Calculated properties

According to r²SCAN, CaMgAu2Zn [F222] has a cell volume per atom of 20.9 A^3/atom.
At the PBEsol level, LuWN3 [Ama2] shows an isotropic shear modulus μ (Hill approximation) of 67.69 GPa, a modulus of elasticity (Hill average) of 174.1 GPa, a Voigt-Reuss-Hill Poisson ratio ν_VRH of 0.286, a longitudinal sound velocity vl (polycrystalline) of 4.873 km/s and a polycrystalline shear wave velocity of 2.667 km/s.
At the PBEsol level, TaRuVN3 [P3] shows a cell volume per atom of 10.2 A^3/atom.
At the r²SCAN level, Ga2O3 [R3m] shows a unit-cell parameter a of 3.140 Å, a unit cell dimension c of 17.89 Å, a ρ_calc of 6.109 g/cc and a ⟨dNN⟩ of 1.941 Å. Measurements on Ga2O3 (α, R-3c) find a density of 6480 kg/m³.
According to HISS, fcc Au (+1.5% uniaxial deformation along [001]) has a cell volume per atom of 17.5 A^3/atom. In experiments on unstrained Au (Fm-3m), the volume is 16.96 Å³/atom (diffraction).
At the LAK level, AuAlS2 [R-3m] (remark: doubtful: it includes the strain energy of another functional's geometry) shows a ΔEf of -0.93 eV per atom.
According to PBEsol, MoPd3 [I4/mmm] has a C13 of 190.2 GPa, a C33 of 344.6 GPa, a C44 of 140.0 GPa, a Voigt-Reuss-Hill Poisson ratio ν_VRH of 0.311, a longitudinal sound velocity vl (polycrystalline) of 5.687 km/s and a polycrystalline shear wave velocity of 2.977 km/s.
At the r²SCAN level, ZnHfN2 [P3m1] (uniaxially strained by +4.5% along [0001], zero transverse strain) shows a ⟨dNN⟩ of 2.079 Å, a shortest Zn–X distance (X in the first shell) of 2.003 Å and a maximum distance from Zn to its first-shell neighbors of 2.182 Å.
At the rVV10 level, Nb3Te2 [I4/mmm] (-1% biaxial strain in the (001) plane) (remark: without LO-TO splitting) shows an ω_max(Γ) of 253 cm⁻¹.
At the PBEsol level, NaBeP [P-6m2] shows a C13 of 5.71 GPa, a C33 of 74.76 GPa, a C44 of 13.94 GPa and a Voigt-Reuss-Hill Poisson ratio ν_VRH of 0.230.
According to PBEsol, Mo6IrCu [P4/mmm] has a DOS within ~0.2 eV of EF of 0.771 states/eV per atom, an isotropic shear modulus μ (Hill approximation) of 96.19 GPa, a modulus of elasticity (Hill average) of 258.3 GPa, a C11 of 335.4 GPa, a C12 of 243.3 GPa and a C13 of 242.6 GPa.
At the PBEsol level, EuMnSbF [Pmmn] (at 1.5 GPa) shows a largest atomic spin magnetic moment of 6.652 μ_B.
At the HSE06 level, PbSi3C3Sn [Pm] ((001) in-plane biaxial strain of +2%) shows a cell volume per atom of 16.0 A^3/atom.
According to r²SCAN, RuMo3C2N2 [P-3m1] has a cell volume per atom of 10.0 A^3/atom.
At the LDA level, YV2Ga2 [I4/mmm] (at 10 GPa) shows a DOS within ~0.2 eV of EF of 0.935 states/eV per atom.
According to r²SCAN, Sr2Zn2In2Al3Ga [C2] has a lowest optical phonon frequency at Γ (imaginary shown as negative) of 69.88 cm⁻¹.
According to SevenNet-0 (machine-learned potential), NaFe2IO6 [R3] (remark: without LO-TO splitting) has an ω_max(Γ) of 630 cm⁻¹.
According to r2SCAN+D3(BJ), Hf2TaSe3Te3 [P3m1] (-4.5% biaxial strain in the (0001) plane) (remark: without LO-TO splitting) has an ω_max(Γ) of 251 cm⁻¹.
At the vdW-DF2 level, CdZnHg2STe3 [Amm2] ((001) in-plane biaxial strain of -2.4%) shows a cell volume per atom of 34.7 A^3/atom.
At the PBEsol level, CoPt2Ni [P2/m] (remark: without LO-TO splitting) shows an ω_max(Γ) of 255 cm⁻¹.
At the PBEsol level, BaSr2Tl3S3Cl3 [Cm] ((001) in-plane biaxial strain of -2%) shows a lowest optical phonon frequency at Γ (imaginary shown as negative) of 43.88 cm⁻¹, an average high-frequency dielectric constant of 4.704 and a static refractive index n(0) averaged over directions of 2.169.
According to HSE06, RhPtZnSn [Pmmm] has a θD from the mean sound velocity of 306.6 K.
At the r²SCAN level, Ta3VW4 [Cmmm] shows an electron-phonon coupling strength λ of 0.485 and a 300 K electron mean free path of 9.258 nm.
At the HISS+SOC level, ZrTi2InC [P4/mmm] shows a DOS within ~0.2 eV of EF of 0.580 states/eV per atom.